When NiTiGe (#62) is calculated with GGA-PBEsol, the lattice constant a is 6.183 Å, the lattice constant b is 3.705 Å, the lattice constant c is 7.076 Å, the density is 7.343 g/cm³, the mean distance to the nearest neighbour is 2.424 Å and the shortest distance between two atoms is 2.341 Å. As measured, it has a = 6.244, b = 3.747, c = 7.147 Å (powder, experimental cell quoted from ICSD 53862, on the paper's own axes) and a density of 7.11 g/cm³ (NiTiSi type, 293 K, X-ray density, X-ray diffraction).
We ran rev-vdW-DF2 on Zr2WTiSe8 (C2/m) and found that its lattice constant a is 12.41 Å, its lattice constant b is 7.156 Å, its lattice constant c is 6.141 Å, its density is 6.370 g/cm³, its mean distance to the nearest neighbour is 2.591 Å and its β of the conventional cell is 90.04 °.
We ran rev-vdW-DF2 on a Sb-on-S substitution (SbS) in ordered MoS0.5Te1.5 (#156) (site fraction 1/4) and found that its lattice constant a is 3.471 Å, its lattice constant c is 13.59 Å, its mean distance from the doped site to its 3 nearest neighbours is 2.743 Å and its change in volume per atom is 1.746 %.
We ran GGA-PBEsol on Nb3CN2 (P-6m2) and found that its lattice constant a is 2.964 Å and its lattice constant c is 8.541 Å.
We ran GGA-PBEsol on Sb substituting for Ge (next to 2 Si and 2 Sn) in SnSi3Ge4 (Amm2) (under +2.4% of biaxial strain in the (001) plane, 25% Sb) and found that its lattice constant a is 4.105 Å, its lattice constant b is 8.238 Å, its lattice constant c is 11.57 Å, its mean distance from the doped site to its 4 nearest neighbours is 2.681 Å and its change in volume per atom is 3.993 %.
When Ti2HfC3 (#164) is calculated with r²SCAN, the lattice constant a is 3.145 Å and the lattice constant c is 7.671 Å.
When an atomically thin sheet of ZrHf2Se5Te is calculated with GGA-PBEsol, the lattice constant a is 3.740 Å, the lattice constant b is 19.47 Å and the height between the outermost atoms is 3.466 Å.
When an As-on-Te substitution (AsTe) in Pt2S2SeTe (#6) (site fraction 1/4) is calculated with PBE+D3(BJ), the lattice constant a is 4.875 Å, the lattice constant b is 3.706 Å, the lattice constant c is 6.463 Å, the mean distance from the doped site to its 3 nearest neighbours is 2.546 Å and the change in volume per atom is -1.966 %.
We ran GGA-PBE on ZnMg2O3 (#71) and found that its lattice constant a is 3.029 Å, its lattice constant b is 4.275 Å, its lattice constant c is 9.071 Å, its density is 4.579 g/cm³, its mean distance to the nearest neighbour is 2.125 Å and its shortest distance between two atoms is 2.120 Å.
When an Ag-on-Cu substitution (AgCu) in chalcopyrite copper indium disulfide (#122) (site fraction 1/8) is calculated with GGA-PBEsol, the lattice constant a is 5.512 Å, the lattice constant c is 11.10 Å, the mean distance from the doped site to its 4 nearest neighbours is 2.478 Å and the change in volume per atom is 1.834 %.
When a Sb-on-Te substitution (SbTe) in vacancy-ordered double perovskite cesium hexaiodotellurate (site fraction 1/4) is calculated with r²SCAN, the lattice constant a is 11.87 Å, the mean distance from the doped site to its 6 nearest neighbours is 2.949 Å and the change in volume per atom is -0.581 %.
We ran GGA-PBEsol on WC-type molybdenum monophosphide and found that its lattice constant a is 3.205 Å, its lattice constant c is 3.172 Å, its density is 7.470 g/cm³, its mean distance to the nearest neighbour is 2.437 Å and its shortest distance between two atoms is 2.437 Å. In experiments on it, a = 3.23, c = 3.2 Å (WC type) and the density is 7.2 g/cm³ (X-ray).
When Sc2YN3 (#164) is calculated with GGA-PBE, the lattice constant a is 3.289 Å and the lattice constant c is 16.10 Å.
When a sheet of BiSc3Se2Te4 is calculated with GGA-PBE, the lattice constant a is 4.080 Å, the lattice constant b is 7.178 Å, the mean distance to the nearest neighbour is 2.836 Å, the height between the outermost atoms is 6.918 Å and the mean distance from Te to its 3 nearest neighbours is 2.894 Å.
We ran DFT-LDA on an atomically thin sheet of Bi3Sb3Se4Te5 and found that its lattice constant a is 4.148 Å, its lattice constant b is 21.57 Å, its mean distance to the nearest neighbour is 2.920 Å, its height between the outermost atoms is 7.205 Å and its mean distance from Bi to its 6 nearest neighbours is 3.017 Å.
When a Se-on-Cl substitution (SeCl) in InLiAsCl (#160) (site fraction 1/7) is calculated with GGA-PBEsol, the lattice constant a is 4.166 Å, the lattice constant c is 20.50 Å, the mean distance from the doped site to its 4 nearest neighbours is 2.505 Å and the change in volume per atom is -0.718 %.